Q: What does PBEsol give for CdOTe2Zn2 (space group Cm)?
A: The volume is 23 Å³ per atom.

Q: What does PBE+U give for KNi2O3 (space group C2/m)?
A: The volume is 16 Å³ per atom.

Q: What does SevenNet-0 (machine-learned potential) give for N2WZr (space group P-6m2) (under 4 GPa pressure)?
A: The volume is 10 Å³ per atom.

Task: estimate the MACE-MPA-0 (machine-learned potential) result for C5Si2TiW2 (space group R3m).
Answer: volume 12 Å³ per atom

Q: What does SevenNet-l3i5 (machine-learned potential) give for InGaSbAs (space group R3m)?
A: The volume is 30 Å³ per atom.

Q: What does PBE give for Cs2I6PbSn (space group P4/m)?
A: The volume is 50 Å³ per atom.

Q: What does MACE-MPA-0 (machine-learned potential) give for Ba3SeTe2 (space group P-6m2)?
A: The volume is 42 Å³ per atom.

Task: estimate the AM05 result for Ti2Mo2Ge3Si5 (space group Amm2).
Answer: volume 14 Å³ per atom

Experimentally, unstrained Na2CO3 (C2/m) has a volume of 11.39 Å³/atom (110 K, diffraction).
Task: estimate the PET-MAD-S 1.6 (machine-learned potential) result for Na2CO3 (disodium carbonate) (space group C2/m) (+2% equibiaxial strain in (010)).
Answer: volume 12 Å³ per atom

Task: estimate the PBEsol result for Ti4CN3 (space group R-3m) (+1.5% biaxial strain in the (0001) plane).
Answer: volume 10 Å³ per atom

Q: What does PBEsol give for Ga2Al2N3As (space group Pm)?
A: The volume is 13 Å³ per atom.

Task: estimate the PBEsol result for B2Co2FeNi (space group Cm).
Answer: volume 8 Å³ per atom

Task: estimate the MACE-MPA-0 (machine-learned potential) result for HgNa2 (space group I4/mcm).
Answer: volume 31 Å³ per atom

Task: estimate the r2SCAN result for Ti3AlC2 (space group P63/mmc).
Answer: volume 13 Å³ per atom

Experiment gives NaPb (I41/acd) a volume of 31.04 Å³/atom (diffraction).
Q: What does r2SCAN give for NaPb (space group Pm-3m)?
A: The volume is 27 Å³ per atom.

As measured, CdF2 (Fm-3m) at ambient pressure has a volume of 13.03 Å³/atom (diffraction).
Task: estimate the PET-OMAD-S (machine-learned potential) result for fluorite CdF2 (space group Fm-3m) (at 4 GPa).
Answer: volume 13 Å³ per atom